Benchmark for C5H3CuIN3S (P21/c)

### Volume
| source | value | notes |
|---|---|---|
| r2SCAN+rVV10 | 14.69 Å³/atom | calculated |
| lab | 15.58 Å³/atom | 293 K, diffraction |